DFT results

| formula | symmetry | case | functional | remark | result | observed |
|---|---|---|---|---|---|---|
| ordered InTe0.25Se0.5S0.25 | P3m1, trigonal | - | r²SCAN+rVV10 | - | bulk modulus K 27 GPa | - |
| ordered Ge0.75Sn0.25I2 | P3m1, trigonal | - | HSE06@PBE | - | theoretical E_g (direct) 2.232 eV | - |
| YInN2 | P21/m | +3% biaxial strain in the (010) plane, other dimensions held | DFT-PBEsol | - | strain energy 26.86 meV per atom; average in-plane stress (σ_xx + σ_yy)/2 (tensile > 0) 9.920 GPa | - |
| Sb2SeTe2 | - | 2D slab, biaxially strained in plane by +1.5% | DFT-r2SCAN | - | CBM effective mass 0.13 mₑ | - |
| NaCl-type copper monoxide | - | - | PBE+D3(BJ) | - | density of states within about 0.2 eV of the Fermi energy 0.737 states/eV per atom; avg. Fermi velocity v_F 4.612 10⁵ m/s; relative total energy (P42/mmc phase taken as zero) 122.7 meV per atom | - |
| Ca3GeS | Pnma, orthorhombic | - | DFT-r2SCAN | - | ρ_calc 2.692 g/cm^3; average nearest-neighbor distance 2.797 Å; cell length a 7.672 Å; cell length b 10.22 Å; c 7.077 Å; minimum distance from Ca to any other atom 2.754 Å | - |
| ZrNb3N4 | R-3m, rhombohedral | - | PET-MAD-S 1.6 (machine-learned potential) | - | bulk modulus K 239 GPa | - |
| NiCoPtAl3 | P4mm, tetragonal | same cell size and shape as RhCoPtAl3 | DFT-PBE | - | total magnetic moment per atom 0.10 μ_B/atom | - |
| hexagonal GST147 | P-3m1, trigonal | under biaxial strain of -2.4% in the (0001) plane | DFT (LDA) | without LO-TO splitting | maximum zone-center phonon frequency (no LO-TO splitting) 180 cm-1 | - |
| ScFeO3 | Cc, monoclinic | - | DFT-r2SCAN | - | total magnetic moment per atom 0.00 μ_B/atom | - |
| WTaCAl | R3m, rhombohedral | - | MACE-MPA-0 (machine-learned potential) | - | Voigt–Reuss–Hill shear modulus 56.19 GPa; Young's modulus (Voigt–Reuss–Hill average) 152.5 GPa; c11 297.2 GPa; c12 117.5 GPa; c13 115.8 GPa; c33 304.2 GPa | - |
| fct iron platinum | - | under biaxial strain of +0.8% in the (001) plane | DFT-PBE | - | lowest ω_opt(Γ) (< 0 if imaginary) 155.9 cm-1 | - |
| GeSi2O6 | C222 | +2.4% biaxial strain in the (001) plane | DFT-PBEsol | - | distance from Si to its farthest first-shell neighbor 1.625 Å; (001) out-of-plane strain -3.081 % | - |
| ordered Zn0.5Hg0.5S0.5Se0.5 | P3m1, trigonal | - | HSE06@PBE | - | theoretical E_g (direct) 1.185 eV | - |
| lanthanum oxytelluride | I4/mmm, tetragonal | +2% (001) biaxial strain, out-of-plane dimension fixed | DFT-PBE | - | lowest ω_opt(Γ) (< 0 if imaginary) 53.41 cm-1; relative permittivity ε_r (electronic contribution, averaged over directions) 7.007 | - |
| ordered CsInBr1.5Cl1.5 | Fmm2, orthorhombic | - | DFT (LDA) | - | atomic volume 32.7 A^3/atom | - |
| KLi3GeO4 | P-1 | -0.5% biaxial strain in the (001) plane | DFT-PBEsol | - | strain energy 0.369 meV per atom; average in-plane stress (σ_xx + σ_yy)/2 (tensile > 0) -0.665 GPa | - |
| cubic AlLaO3 | Pm-3m, cubic | - | DFT-PBEsol | - | ΔH_f -3.40 eV/atom | La2Al2O6 (R-3c): formation enthalpy -3588 kJ/mol, or -3.7185 eV/atom (298 K) |
| ordered GeS0.5Te0.5 | P4/mmm, tetragonal | P = 6 GPa | DFT-PBE | - | atomic volume 21.7 A^3/atom | - |
| In2O2Te | I4/mmm, tetragonal | - | LAK | - | theoretical E_gap 0.00 eV | - |
| zinc-blende aluminium arsenide | - | - | DFT-PBEsol | - | theoretical E_gap 1.34 eV | band gap 2.1 eV (zinc blende, photoresponse of surface barrier contact) |
| bcc indium metal | - | - | DFT-PBEsol | - | ρ_calc 7.471 g/cm^3; average nearest-neighbor distance 3.212 Å; cell length a 3.709 Å; mean distance between the indium site and the 8 closest atoms 3.212 Å | In (A6, I4/mmm): density 7.31 g/cm³ (298 K) |
| ordered W0.75Mo0.25S0.75Se1.25 | P3m1, trigonal | -3.6% (0001) biaxial strain, out-of-plane dimension fixed | CHGNet 0.3.0+D3(BJ) (machine-learned potential) | - | strain energy 34.62 meV per atom; average in-plane stress (σ_xx + σ_yy)/2 (tensile > 0) -8.119 GPa | - |
| AuInI4 | C2/m | at 2 GPa | BLYP+D3 | - | atomic volume 35.0 A^3/atom | - |
| molybdenum(IV) oxide | - | 2D slab, biaxially strained in plane by +1% | RPBE | - | strain energy 4.094 meV per atom; mean in-plane 2D stress (positive = tensile) 2.911 N/m | - |
| lithium hexafluorophosphate | R-3, rhombohedral | under biaxial strain of +1% in the (0001) plane | DFT-PBE | - | strain energy 0.036 meV per atom; average in-plane stress (σ_xx + σ_yy)/2 (tensile > 0) 0.263 GPa | - |
| SnSi5C6 | P3m1 | +3% uniaxial strain along [11-20] | DFT (LDA) | - | cell length a 3.151 Å; c 15.47 Å; ρ_calc 4.061 g/cm^3; average nearest-neighbor distance 1.892 Å; shortest Si–neighbor distance in the first coordination shell 1.845 Å; distance from Si to its farthest first-shell neighbor 1.945 Å | - |
| Al3PAsSb | P3m1, trigonal | - | PBE+D3 | - | ΔH_f -0.37 eV/atom | - |
| Heusler LiPd2Ga | - | - | DFT-PBEsol | - | ρ_calc 9.045 g/cm^3; average nearest-neighbor distance 2.584 Å; cell length a 5.968 Å; mean distance between the gallium site and the 8 closest atoms 2.584 Å | - |
| ordered W0.5Mo0.5O3 | Amm2, orthorhombic | P = 1.5 GPa | DFT-PBE | - | CBM effective mass 0.45 mₑ | - |
| GeScGaSe4 | I-4m2, tetragonal | - | DFT-PBE | - | ρ_calc 5.149 g/cm^3; average nearest-neighbor distance 2.690 Å; cell length a 5.458 Å; c 10.89 Å; mean distance between the scandium site and the 6 closest atoms 2.718 Å | - |
| ordered Ga0.5Al0.5BN2 | Cm, monoclinic | -3% (100) biaxial strain, out-of-plane dimension fixed | DFT (LDA) | - | CBM effective mass 0.55 mₑ | - |